[PBEsol] CaLi2GeO4 (I-42m): theoretical lowest direct bandgap = 4.388 eV
[revPBE] zinc-blende ZnTe, 2 GPa: theoretical lowest direct bandgap = 1.651 eV [measured: ZnTe (cubic, F-43m) at ambient pressure: band gap = 2.26 eV (300 K)]
[GW (G₀W₀@PBE)] rock-salt BaS (Fm-3m), biaxially strained by +1.5% in the (111) plane, cell otherwise fixed: theoretical lowest direct bandgap = 3.652 eV [measured: unstrained BaS (NaCl type, Fm-3m): smallest direct gap = 3.94 eV (single crystal, 2 K, direct gap at X point)]
[GLLB-SC] LiI (P63mc): theoretical lowest direct bandgap = 7.352 eV [measured: LiI (P63mc): optical gap = 6.12 eV (film, exciton spectrum)]
[HSE06] cubic ZnS, (001)-plane biaxial strain: -1.5%: theoretical lowest direct bandgap = 3.505 eV [measured: unstrained ZnS (F-43m): band gap = 3.7 eV (295 K, optical transmission)]
[PW91] Al2GaScN4 (P-42m): theoretical lowest direct bandgap = 3.248 eV
[r²SCAN] AlIn2As2Sb (I-4m2), lattice parameters set to In2GaAs2Sb values: theoretical lowest direct bandgap = 0.413 eV
[HSE06] TiOS (P213): theoretical lowest direct bandgap = 2.814 eV